Computed values

Crystal, Space group, System, Method, Remark, Result, measured
ordered ZnSe₀.₄Te₀.₆(100) slab, "Imm2, #44", 8.3 Å film, HSE06, -, mean distance to the nearest neighbour 2.499 Å; distance between the film's outermost nuclei 6.969 Å; shortest distance between two atoms 2.406 Å, -
ordered In₀.₂Ga₀.₈P₀.₈As₀.₂(010) slab, "Cm, #8", 7.9 Å film, HISS+SOC, -, calculated band gap 2.12 eV, -
Tl₂PdFBr₃, "Amm2, #38", -, HSE06, doubtful, calculated widest gap near the Fermi level 1.615 eV, -
MgSnP, -, "(10-11) film, about 8 Å thick (on the ordered crystal's own axes)", HSEsol, -, density of states within about 0.2 eV of the Fermi level 0.354 states/eV per atom, -
ZrSnSe4, Cmc21, "sheet, 1 layer", LDA, doubtful: it includes the strain energy of another functional's geometry, formation energy -0.78 eV/atom, -
KHS(112̄0) slab, "R3m, #160", 9.8 Å film, r²SCAN+rVV10, -, electron affinity 1.47 eV, -
Pt₄Ag(001) slab, "C2/m, #12", 12.0 Å film, r2SCAN, -, surface energy 2.07 J/m2, -
Fe₂RhAu₅Al₄, "I4/mmm, #139", -, MACE-MPA-0 (machine-learned potential), -, formation energy -0.27 eV/atom, -
Ba₂MgGa₄Al₃, "P4̄m2, #115", "neutral magnesium on the barium site (Mg_Ba), 30-atom cell", HSE06, -, density of states within about 0.4 eV of the Fermi level 0.281 states/eV per atom, -
V5Al2, C2/m, "(100) surface, 13.7 Å film", HSE06, doubtful: it includes the strain energy of another functional's geometry, surface energy 2.63 J/m2, -
rhombohedral BaBiO₃, -, -, MGGAC, -, calculated widest gap near the Fermi level 0.551 eV; calculated gap between filled and empty levels 0.551 eV, -
Sc₄As₃Te, "Cmmm, #65", "sulfur substituting for tellurium (S_Te), 1 in 4", rev-vdW-DF2, doubtful: it includes the strain energy of another functional's geometry, substitution energy -1.52 eV, -
ZrRh5Si, P4/mmm, "Fe substituting for Rh (11-fold site), 1 in 20", HSE06, doubtful: it includes the strain energy of another functional's geometry, substitution energy 0.51 eV, -
K₃OBr(101) slab, "P4/mbm, #127", 10.6 Å film, r2SCAN, -, electron affinity 0.74 eV, -
Nb₂Pt₂S₇Br, "P3m1, #156", middle pair, rVV10, "doubtful: the average over energy may be far from the value at the Fermi level itself, and can even change the other way", density of states within about 0.4 eV of the Fermi level 0.441 states/eV per atom, -
Ba2In2O5, C2/m, -, HSE06, -, lattice constant a 11.87 Å; lattice constant b 4.318 Å; lattice constant c 6.371 Å; density 6.266 g/cm³; mean distance to the nearest neighbour 2.197 Å; β of the conventional cell 108.5 °, -
Hf4CuP, P4/mcc, -, MACE-MPA-0 (machine-learned potential), -, formation energy -0.54 eV/atom, -
ordered Mg₀.₅Zn₀.₅Ga₃, "P4/mmm, #123", "silicon substituting for gallium (Si_Ga) (next to 8 Ga, 2 Mg and 2 Zn), 1 in 24", PBEsol, -, density of states within about 0.4 eV of the Fermi level 0.362 states/eV per atom, -
GeSiC, "P1, #1", "neutral hydrogen interstitial (Hᵢ), 48-atom cell", GFN1-xTB (tight binding), -, density of states within about 0.4 eV of the Fermi level 0.095 states/eV per atom, -
Sc₂Pt₅Zn, -, "thin film exposing the (100) face, about 8 Å thick (on the ordered crystal's own axes), with Rh for the outermost Pt", r2SCAN, -, density of states within about 0.2 eV of the Fermi level 0.469 states/eV per atom, -
Ni₂AuAgSn₄, "C2/m, #12", -, r²SCAN+rVV10, -, formation energy -0.15 eV/atom, -
In₂GaSbP₂, "C2/m, #12", -, r2SCAN, -, volume 21.7 Å³/atom, -
Rh2Al5, P63/mmc, -, LDA, -, density of states within about 0.4 eV of the Fermi level 0.177 states/eV per atom, -
AgIBr₂, "C2/m, #12", -, HSE06, -, volume 33.9 Å³/atom, -
AgCuIn₂Se₂Te₂, "C2, #5", "neutral indium on the tellurium site (In_Te), 32-atom cell", r2SCAN, -, calculated gap between filled and empty levels 0.000 eV, -
ScNiAl₂(001) slab, "Cmcm, #63", 6.6 Å film, PBEsol, -, surface energy 2.11 J/m2, -
rock-salt ScS, Fm-3m, "Re substituting for Sc, 1 in 16", HSE06, doubtful: it includes the strain energy of another functional's geometry, substitution energy 4.62 eV, -
BaMg₂Ag₂Ga₂(101̄1) slab, "R3̄m, #166", 11.6 Å film, r²SCAN+SOC, -, work function 3.44 eV, -
Mg₅Pt₃, "I4/mcm, #140", -, r2SCAN, -, formation energy -0.74 eV/atom, -
MgLaY, -, "thin film exposing the (100) face, about 8 Å thick, with In for the outermost Mg", MS1, -, work function 3.28 eV, -
YCu₂Ga₂, "I4/mmm, #139", "neutral yttrium on the gallium site (Y_Ga), 25-atom cell", r2SCAN, -, mean outward shift of the defect site's first shell of neighbours 0.333 Å; largest shift of a host atom 0.520 Å, -
Fe5Co4Ni, P4/m, -, PBEsol, -, magnetic moment 2.11 μB/atom, "Fe5Co4Ni (alloy, Im-3m): saturation moment per atom = 2.126 μB (300 K, VSM saturation at room temperature)"